DFT results

When In3Au2Mg3 in P4/mmm is calculated with DFT (PBE), the K0 is 48 GPa. We ran r2SCAN+U on NiCoF6 in P21/c and found that its net magnetic moment μ is 0.38 μ_B/atom. We ran r2SCAN meta-GGA on Ir2Sn3Te3 in R-3 and found that its K0 is 91 GPa. When ScTlFr2Cl6 in P21 is calculated with HSEsol, the ΔHf is -2.01 eV per atom. When half-Heusler SnPdZr is calculated with DFT (PBE), the density is 8.05 g cm⁻³, the energy relative to the most stable decomposition products is -118 meV atom⁻¹ and the cohesive energy per atom is 5.15 eV per atom. Measurements on it find a density of 8.32 g/cm³ (AgAsMg type, powder, X-ray density). When CaHF3 in Pna21 is calculated with DFT (PBE), the ΔHf is -2.97 eV per atom. We ran r2SCAN meta-GGA on Tl2PtCaSr4 in Fmmm and found that its largest atomic magnetic moment is 0.09 Bohr magnetons, its net magnetization is 0.01 T, its magnitude of the spin polarization at the Fermi level is 49 % and its min(E_non-FM) − EFM is 11 meV per magnetic atom. When MnCaO3 in R-3c is calculated with r2SCAN meta-GGA, the ΔHf is -2.61 eV per atom. Experiment gives MnCaO3 (Pnma) a formation enthalpy of -1238 kJ/mol (powder). When P4O6S2 in C2/c is calculated with r2SCAN+D4, the volume is 18.0 Å³/atom. We ran r2SCAN+U on LuNiO3 in R3 and found that its ΔHf is -2.41 eV per atom. When AuUGe in P63/mmc is calculated with r2SCAN meta-GGA, the largest atomic magnetic moment is 2.56 Bohr magnetons, the net magnetization is 0.00 T, the magnitude of the spin polarization at the Fermi level is 0.0 % and the min(E_non-FM) − EFM is -35 meV per magnetic atom. We ran r2SCAN meta-GGA on Ta2SrO6 in Pnma and found that its net magnetic moment μ is 0.00 μ_B/atom. We ran r2SCAN+U on CsCoF3 in P63/mmc and found that its ΔHf is -2.63 eV per atom. When Nb3SeBr5 in P-1 (no spin) is calculated with r2SCAN+D4, the density is 5.47 g cm⁻³. We ran HSE06 hybrid DFT on Ga6P7H3 in P1 and found that its calculated minimum direct band gap is 2.59 eV. When Fe2LiRb4O8 in Pmn21 is calculated with a learned potential, on a structure that the potential relaxed and DFT didn't, the mean atomic volume of the structure optimised with a machine-learned potential and not with DFT is 17.02 Å³/atom, the formation energy from a machine-learning potential on its own relaxed structure without DFT relaxation is -1.555 eV per atom and the energy relative to competing phases from a machine-learning potential, on a geometry optimized with the potential but not with DFT is 22 meV atom⁻¹.